DFT results

Experiment gives GeS (Pnma) an electron affinity of 4.11 eV (photoemission ionisation energy minus band gap).
Q: What does PBE0@PBE give for a sheet of orthorhombic germanium monosulfide in Pnma (1-layer)?
A: The electron affinity is 2.7 eV.

Task: estimate the PBE result for S substituting for P in B2PN in P-4m2 (6.25% S).
Answer: lattice constant a 2.913 Å, lattice constant c 4.134 Å, mean distance from the doped site to its 4 nearest neighbours 1.919 Å and change in volume per atom -0.112 %

Q: What does PBE give for orthorhombic Zn6SeSTe4 in C222 (remark: doubtful)?
A: The mean electronic relative permittivity is 8.485 and the long-wavelength refractive index (mean over directions) is 2.913.

Q: What does vdW-DF-C09 give for tetragonal MoGeSi (110) in I4mm (film thickness 4.6 Å)?
A: The work function is 4.3 eV.

Task: estimate the optB88-vdW result for neutral antisite Ir on the In sublattice (11-fold site) in tetragonal LaIrIn5 in P4/mmm (supercell of 28 atoms).
Answer: density of states within about 0.4 eV of the Fermi level 0.429 states/eV per atom

Q: What does PBEsol give for neutral antisite Te on the Mo sublattice in a sheet of molybdenum ditelluride (supercell of 36 atoms)?
A: The electron affinity is 4.5 eV.

Q: What does PBEsol+D3(BJ) give for trigonal Cd2AsCl (11-20) in P3m1 (film thickness 8.9 Å)?
A: The electron affinity is 4.4 eV.

Task: estimate the PBE+D3(BJ) result for rhombohedral ordered In0.5Ga0.5P0.5Sb0.5 (11-20) in R3m (film thickness 6.3 Å).
Answer: ionization energy 4.9 eV

Q: What does WC give for tetragonal Hf2Au (110) in I4/mmm (film thickness 9.1 Å) (remark: doubtful: it includes the strain energy of another functional's geometry)?
A: The surface energy is 2.1 J/m².

Q: What does PBE give for the (110) surface of Ni3Sn2Sb2 in C2/m (7.7 Å film)?
A: The mean distance to the nearest neighbour is 2.550 Å, the distance between the film's outermost nuclei is 6.839 Å and the shortest distance between two atoms is 2.497 Å.

Q: What does PW91 give for triclinic Y2Sc2Si2O9F in P1 (intermediate pair configuration) (remark: doubtful: the moment doesn't fit the electron count, so bands are partly filled on this k-mesh)?
A: The net spin moment of the cell is 0.865 μB and the largest spin moment on one atom is 0.336 μB.

Q: What does HSE06@PBE give for monoclinic Ge2Si (001) in C2/c (9.7 Å thick hydrogen-passivated film)?
A: The calculated smallest direct gap is 1.586 eV.

Q: What does optB88-vdW give for the (11-20) surface of CuPt-ordered GaInAs2 in R3m (4.2 Å film) (remark: doubtful: it includes the strain energy of another functional's geometry)?
A: The surface energy is 0.5 J/m².

Measurements on BN (cubic, F-43m) find an electron affinity of -0.3 eV.
Task: estimate the r2SCAN result for a sheet of hexagonal boron nitride in P-6m2 (5L).
Answer: electron affinity 1.0 eV

When Si3N4 (amorphous) is measured, the electron affinity is 2.1 eV.
Task: estimate the PBE+D3(BJ) result for beta-silicon nitride (0001) in P6_3/m (film thickness 4.4 Å).
Answer: electron affinity 4.4 eV

Task: estimate the PBE result for Nb substituting for Ta in tetragonal Ta2VC3 in I4/mmm (10% Nb substitution) (remark: doubtful: the cells may differ in a second way, such as a distortion that only some of them made, so their differences needn't come from the stated change).
Answer: lattice constant a 3.111 Å, lattice constant c 13.22 Å, mean distance from the doped site to its 6 nearest neighbours 2.217 Å and change in volume per atom 0.099 %